Computed values

| Formula | Space group | Case | Functional | Remark | Result | measured |
|---|---|---|---|---|---|---|
| VTaSe<sub>5</sub> | Pm | - | GGA-PBE | - | density ρ 4.486 g/cm^3; mean nearest-neighbour (NN) spacing 2.360 Å; cell length b 4.031 Å; unit cell dimension c 7.942 Å; ∠(a, c) of the conventional cell 100.3 °; avg. NN distance at the V site (6 neighbors) 2.584 Å | - |
| rutile vanadium(IV) oxide | P4<sub>2</sub>/mnm | -0.5% (001) biaxial strain | GGA-PBE | doubtful | calculated E<sub>gap</sub> 0.0 eV | unstrained VO2 (monoclinic M1, P21/c): optical gap 0.6 eV (insulating phase) |
| TlYCdN2 | Pmm2 | - | GGA-PBE | - | average DOS within approximately ±0.2 eV of the Fermi level 0.043 states/eV per atom | - |
| ZnCa<sub>2</sub>O<sub>3</sub> | Immm | +3.6% biaxial (001) strain at constant perpendicular cell length | GGA-PBE | - | average in-plane stress (σ<sub>xx</sub> + σ<sub>yy</sub>)/2 (tensile > 0) 8.603 GPa | - |
| Ni<sub>2</sub>CoCu<sub>3</sub>P<sub>3</sub> | Amm2 | -0.5% (010) biaxial strain | GGA-PBE | - | unit-cell parameter a 3.510 Å; cell length b 10.31 Å; unit cell dimension c 5.881 Å; density ρ 7.172 g/cm^3; mean nearest-neighbour (NN) spacing 2.295 Å; minimum first-shell distance around P 2.207 Å | - |
| Hf<sub>3</sub>S<sub>5</sub>Se | - | 2D sheet, biaxially strained in plane by +0.75% | PET-OMAD-S+D3(BJ) (machine-learned potential) | - | elastic strain energy 1.117 meV per atom; average in-plane stress σ<sub>2D</sub> (+ tensile, − compressive) 0.635 N/m | - |
| L21 FeRu<sub>2</sub>Si | - | in the unit cell of Ru<sub>2</sub>GeSi | RPBE | - | Fermi-surface average of v<sub>F</sub> 3.358 10⁵ m/s; spin polarisation of the electronic states near the Fermi level 66.72 %; largest atomic spin magnetic moment 3.065 μ_B | unstrained FeRu2Si (Heusler, L21/B2, Fm-3m): ordered moment 3.7 μB (for Fe, 4.2 K) |
| KNaO | F-43m | - | PW91 | - | volume 19 Å3/atom | - |
| Al<sub>2</sub>GaYN<sub>4</sub> | C2/m | -1% axial strain in the [100] direction | HSE06@PBE | - | calculated minimum direct band gap 3.234 eV | - |
| SnSi4C5 | R3m | - | GFN1-xTB (tight binding) | - | volume 12 Å3/atom | - |
| SnMgO<sub>2</sub> | P2<sub>1</sub>/m | under uniaxial strain of +1% in the [010] direction, other dimensions fixed | MACE-MPA-0 (machine-learned potential) | - | elastic strain energy 0.332 meV per atom; tension-positive uniaxial stress 0.653 GPa | - |
| GdMgCsS<sub>3</sub> | Cmcm | - | PBE+U | - | unit-cell parameter a 4.169 Å; cell length b 15.65 Å; unit cell dimension c 10.96 Å | - |
| La6CoNi6Al16 | Fm-3m | - | GGA-PBE | - | total magnetic moment per atom 0.0 μB per atom | - |
| CdSn<sub>3</sub>O<sub>4</sub> | P4mm | - | rVV10 | - | calculated E<sub>gap</sub> 0.6 eV | - |
| silicon(IV) oxide | Fddd | +0.5% (001) biaxial strain | GGA-PBEsol | - | average electronic part of the relative permittivity 2.370; zero-frequency electronic refractive index (directional average) 1.539 | unstrained SiO2 (phase not stated): electronic permittivity 2.3 (from n squared); unstrained SiO2 (quartz, P3121): refractive index 1.553 (at 589.3 nm, 293 K) |
| Ga2Al3As5 | I-4m2 | - | GGA-PBE | - | electron effective mass 0.07 m₀ | - |
| Ga<sub>5</sub>Y<sub>2</sub>N<sub>7</sub> | R-3m | - | PET-MAD-S 1.6 (machine-learned potential) | without LO-TO splitting | highest Γ-point phonon frequency 676 1/cm | - |
| Ir<sub>3</sub>LaGeSi | P6/mmm | -4.5% (0001) biaxial strain | GGA-PBEsol | - | out-of-plane strain ε<sub>⊥</sub> for the (0001) orientation 3.388 % | - |
| AuNaH<sub>2</sub>O<sub>2</sub> | Pm | pressurized to 8 GPa | GGA-PBE | - | calculated E<sub>gap</sub> 0.0 eV | - |
| aluminium nitride | F-43m | +0.75% axial strain in the [111] direction | MEAM (force field) | - | volume 10 Å3/atom | unstrained AlN (P63mc): volume 10.43 Å³/atom (diffraction) |
| CoMnY<sub>2</sub>O<sub>6</sub> | P-6m2 | - | r²SCAN | not the ground state | total magnetic moment per atom 0.8 μB per atom | - |
| ZnHg<sub>4</sub>Se<sub>5</sub> | R3m | under uniaxial strain of +2% in the [0001] direction, other dimensions fixed | Stillinger-Weber (force field) | - | elastic strain energy 2.691 meV per atom; tension-positive uniaxial stress 1.602 GPa | - |
| GaScYN<sub>3</sub> | Imm2 | - | LDA | - | calculated minimum direct band gap 1.504 eV | - |
| Zn<sub>3</sub>S<sub>2</sub>Se | P31m | - | LDA | doubtful: it includes the strain energy of another functional's geometry | heat of formation -0.8 eV atom⁻¹ | - |
| RhNi2 | P-3m1 | - | LDA | - | total magnetic moment per atom 0.5 μB per atom | - |
| W3MoS2Se6 | P3m1 | -1.6% biaxial strain in the (0001) plane | GFN1-xTB (tight binding) | - | elastic strain energy 5.993 meV per atom; average in-plane stress (σ<sub>xx</sub> + σ<sub>yy</sub>)/2 (tensile > 0) -3.346 GPa | - |
| AgCs<sub>2</sub>AsCl<sub>6</sub> | P4/mmm | - | PET-MAD-S 1.6 (machine-learned potential) | - | shear modulus (VRH average) 13.76 GPa; Young's modulus E in the Hill approximation 35.34 GPa; elastic stiffness coefficient c<sub>11</sub> 60.65 GPa; elastic stiffness coefficient c<sub>12</sub> 23.83 GPa; elastic stiffness coefficient c<sub>13</sub> 13.10 GPa; elastic stiffness coefficient c<sub>33</sub> 35.98 GPa | - |
| GeSi<sub>9</sub> | I-4m2 | - | GGA-PBE | doubtful | electron effective mass 0.27 m₀ | - |
| WMoO6 | Cmm2 | started as Cmm2 (form 2) | HSE06@PBE | doubtful: a label or description may not fit the structure that was computed | calculated E<sub>gap</sub> 2.8 eV | - |
| copper cobaltite | R3m | +2% axial strain in the [0001] direction | MACE-MPA-0 (machine-learned potential) | - | volume 10 Å3/atom | - |
| PbTiO2Se | P4/mmm | on the lattice of PbTiO2S | HSE | - | calculated minimum direct band gap 0.388 eV | - |
| CsCl-type nickel monoaluminide | - | -2% axial strain in the [111] direction | LDA | - | average DOS within approximately ±0.2 eV of the Fermi level 0.391 states/eV per atom; Fermi-surface average of v<sub>F</sub> 7.306 10⁵ m/s; elastic strain energy 5.447 meV per atom; tension-positive uniaxial stress -7.903 GPa | - |